DFT results

r2SCAN meta-GGA predicts that Ge2Te3 in P-31m, No. 162 has a net magnetization of 0.00 μ_B/atom. DFT (PBEsol) predicts that LiRhSbSc in F-43m, No. 216 has a shear modulus of 62 GPa and a Young's modulus of 159 GPa. isotropic Eliashberg theory in r²SCAN predicts that NOY3 in C2/m, No. 12 (spin-orbit: if heavy) has a Tc from the isotropic Eliashberg equations using r2SCAN with any SOC correction applied of 0.3 K. r²SCAN+rVV10 gives BrF3O4Sb4(001) surface in P21/m, No. 11 an ionization energy of 6.02 eV. r2SCAN meta-GGA predicts that Ba4AlTaO8 in P21/c has an E_f of -3.20 eV per atom. r2SCAN meta-GGA predicts that Al2BC in P3m1, No. 156 has a mean atomic volume of 11.4 Å³ per atom. r2SCAN meta-GGA predicts that Co3Cu in Pm-3m has a mean atomic volume of 11.0 Å³ per atom. DFT (PBEsol) gives C10MgSi10(11-23) surface in R3m, No. 160 (remark: may be polar) a surface energy γ of 3.06 J/m2. an optimally tuned hybrid (PBE-based) gives Ag2HgS3SiTe in Cm, No. 8 a short-range HFX fraction αSR (tuned) of 29.5 % and a second central moment of the Wannier function used in the tuning procedure of 2.96 Å². PBE0 predicts that CsEr2O12TaW2 in C2/c, No. 15 has a mean atomic volume of 20.6 Å³ per atom. r²SCAN, with independent particles gives IrOs3Ta2Zn2 in P-4m2, No. 115 a thin-film extinction coefficient (k) at λ = 365 nm of 3.57 and a film n at 365 nm of 4.52. r2SCAN meta-GGA gives inverse Heusler CoFe2Si(210) surface a vacuum work function of 4.34 eV. r2SCAN meta-GGA gives TiGe3O8 in Pmmm (temperature: 300) a phonon thermal conductivity κph in the direction where it is highest, from the Boltzmann equation with r2SCAN at room temperature of 38.54 W/(m K), a κL (avg., isotopically pure, 300 K, r2SCAN-BTE) of 26.94 W/(m K), a τ_4ph⁻¹/τ_tot⁻¹ for heat-carrying modes (r2SCAN-BTE, T = 300 K) of 4.0 %, a phonon mean-free-path at a normalised accumulated thermal conductivity of 0.5 at room temperature (Peierls–Boltzmann equation, r²SCAN) of 40.7 nm, a κL along a at room temperature (BTE, r2SCAN) of 21.38 W/(m K) and a b-axis lattice thermal conductivity at room temperature from the Boltzmann transport equation with r2SCAN of 18.59 W/(m K). r²SCAN+rVV10 gives MgGa2Te2 in I41/amd an E_f of -0.53 eV per atom. r2SCAN meta-GGA predicts that CdGa4N4O in P3m1, No. 156 has a r2SCAN-calculated ε_inf of 5.64. In experiments on BaMn2O3 (Immm), the ordered moment is 4.7 μB (for Mn, roughly, at 3 K, by neutron diffraction, on a powder). r²SCAN+U gives BaMn2O3 in Immm, No. 71 a maximum atomic magnetic moment μ_max of 4.03 μ_B, a magnetisation μ0M of 0.00 T and a FM stabilisation energy against the most favourable competing order of -78.6 meV per magnetic atom. PBEsol against the same structure relaxed again gives AlP in P42/mnm, No. 136 (compare: structure) a ΔE (PBEsol) with respect to the trial's reported lower-lying structure of 71 meV per atom. Meep, on r²SCAN+U with the gap of HSE06 predicts that Cu3Co2AlO6 in P63/mcm has an extinction ratio of the wire-grid polariser at a wavelength of 248 nm of 46.6 dB and a wire-grid polarizer transmittance at 248 nm of 41 %. r2SCAN meta-GGA gives Cs6MnO6Tl(111) surface in P21/m, No. 11 a surface energy γ of 0.17 J/m2. r2SCAN meta-GGA predicts that the (0001) surface of Li3Zn2Sn4 in P63/mmc (another cut) has a surface energy γ of 0.59 J/m2. HSE06+D3 gives Bi2PbTe4 in R-3m, No. 166 a mean atomic volume of 32.5 Å³ per atom. r²SCAN+rVV10 gives Al5Se8 in R-3m, No. 166 a ρ of 4.68 g/cm^3, a decomposition energy ΔEd (compound minus competing phases) of 162 meV per atom, an energy of cohesion of 3.90 eV per atom and a density of states at the Fermi level of 0.44 per eV per atom. Experiment gives RbH (Fm-3m) an optical gap of 4.91 eV (at an unstated temperature, by optical transmission). DD-r²SCANH with spin-orbit coupling predicts that rock-salt RbH in Fm-3m has a calculated bandgap of 5.61 eV. r2SCAN meta-GGA predicts that NbRe2Ta(110) surface in Fm-3m, No. 225 has a surface energy γ of 3.31 J/m2. r²SCAN+DMFT at 600 K with a fixed double counting gives CoFeSi2 in R3, No. 146 a daylight transmittance of a 10 nm film of the metal from dynamical mean-field theory of 28 %, an Eg from paramagnetic DMFT optics of 0.0 eV, a DMFT optical conductivity integrated up to 0.5 eV, normalized to the band-structure value of 87 %, an optical absorption coefficient α at λ = 5000 nm (DMFT) of 15.3 per μm, a DMFT-calculated reflectivity R at λ = 5000 nm of 72 % and a DMFT solar absorptance of a flat surface of 55 %. r2SCAN meta-GGA predicts that Be2MgTe4Zn in I-4, No. 82 has a r2SCAN-calculated ε_inf of 6.65. r²SCAN+U predicts that AlMoO3 in P-6m2, No. 187 has a ρ of 5.39 g/cm^3 and a decomposition energy ΔEd (compound minus competing phases) of 13 meV per atom. r2SCAN meta-GGA gives N5TiVZn3 in P21, No. 4 a net magnetization of 0.00 μ_B/atom. the Boltzmann equation for a metal (r²SCAN, scaled by Ziman's formula, with PBEsol's spin-orbit correction) gives PtSc2Zn in Fm-3m, No. 225 (spin-orbit: if heavy) a ρph(77 K) from Ziman's formula (r2SCAN, with any SOC correction) of 6.99 μΩ·cm. r2SCAN meta-GGA gives GaNbO8Zr2(103) surface in I-42m, No. 121 a surface energy γ of 1.32 J/m2. r2SCAN meta-GGA gives Cs2Rb2Ag2In5GaTe12 in C2/c an E_f of -0.74 eV per atom. r2SCAN meta-GGA predicts that C3Cr4N in Fmm2, No. 42 has a net magnetization of 0.00 μ_B/atom.